Task: estimate the DFT-r2SCAN result for Sr<sub>3</sub>PbNiO<sub>6</sub> (strontium lead nickel oxide) [R-3c].
Answer: ΔH<sub>f</sub> -2.2 eV per atom

When AgSbTe2 (P4/mmm) is measured, the volume is 27.91 Å³/atom (293 K, diffraction).
Q: What does HSEsol give for L11 AgSbTe<sub>2</sub>?
A: The average volume per atom is 27 A^3/atom.